{"compound": "SrAu₂In", "space_group": "R3̄m", "method": "SCAN", "volume [Å³ per atom]": 24.9}
{"compound": "Ga₅AlP₄Sb₂", "space_group": "Pmm2", "system": "(001)-plane biaxial strain: +1.5%, cell clamped out of plane", "method": "B1WC", "computed smallest direct gap [eV]": 1.070}
{"compound": "Si₃C₂Ge", "space_group": "Imm2", "method": "MACE-MPA-0 (machine-learned potential)", "shear modulus (Hill average) [GPa]": 68.90, "Young's modulus (Hill average) [GPa]": 179.8, "Poisson's ratio (Hill average)": 0.305, "Vickers hardness (empirical estimate) [GPa]": 10.40, "longitudinal speed of sound in a polycrystal [km/s]": 8.074, "transverse speed of sound in a polycrystal [km/s]": 4.276}
{"compound": "Sc₄RuIr₃", "space_group": "I4/mmm", "method": "GGA-PBEsol", "elastic constant C33 [GPa]": 293.0, "elastic constant C44 [GPa]": 83.88, "Poisson's ratio (Hill average)": 0.295, "longitudinal speed of sound in a polycrystal [km/s]": 5.128, "transverse speed of sound in a polycrystal [km/s]": 2.764, "elastic Debye temperature [K]": 364.0}
{"compound": "HfSn₂", "space_group": "Cmcm", "method": "DFT-LDA", "density of states within about 0.2 eV of the Fermi level [states/eV per atom]": 0.361}
{"compound": "In₄AlN₅", "space_group": "Imm2", "system": "ε_[010] = +2.4%, uniaxial", "method": "SevenNet-l3i5 (machine-learned potential)", "energy relative to the unstrained cell [meV/atom]": 3.841, "uniaxial stress, positive in tension [GPa]": 3.421}
{"compound": "ReB", "space_group": "Pnma", "method": "HSE06 hybrid DFT", "density of states within about 0.2 eV of the Fermi level [states/eV per atom]": 0.416}
{"compound": "Rb₂SiH₆", "space_group": "Fm3̄m", "system": "constrained to the Cs₂SiH₆ lattice", "method": "DFT-LDA", "lowest optical phonon at the zone centre (negative if imaginary) [cm⁻¹]": 73.56}
{"compound": "Ti₃TaGa₂C₂", "space_group": "P3m1", "method": "HSE06 hybrid DFT", "computed band gap [eV]": 0.00}
{"compound": "ZrPd", "space_group": "P4/nmm", "method": "HSE06 hybrid DFT", "remark": "doubtful", "mean Fermi velocity [10⁵ m/s]": 3.189}
{"compound": "NaAsS₂", "space_group": "C2/c", "observed": "NaAsS2 (P21/c): volume = 23.13 Å³/atom (diffraction)", "method": "GGA-PBEsol", "volume [Å³ per atom]": 21.8}
{"compound": "Mo₃WN₄", "space_group": "P6̄m2", "system": "ε_[112̄0] = +1.6%, uniaxial", "method": "AM05", "density of states within about 0.2 eV of the Fermi level [states/eV per atom]": 0.530}
{"compound": "BaNi₂Ge₂O₇", "space_group": "I4/mmm", "method": "rigid-ion Morse (force field)", "remark": "not the ground state; without LO-TO splitting", "highest zone-center phonon [cm⁻¹]": 737}
{"compound": "wolframite InTaO₄", "space_group": "P2/c", "system": "under uniaxial strain of +1% in the [010] direction, other dimensions fixed", "method": "r2SCAN meta-GGA", "static dielectric constant": 17.3}
{"compound": "Mg₂Au₂Al", "space_group": "C2/m", "method": "HSE06 hybrid DFT", "volume [Å³ per atom]": 18.9}
{"compound": "Hf₂SnSSe₅", "space_group": "P3m1", "method": "r2SCAN+D3(BJ)", "hole mass (harmonic mean over directions) [m_e]": 0.305}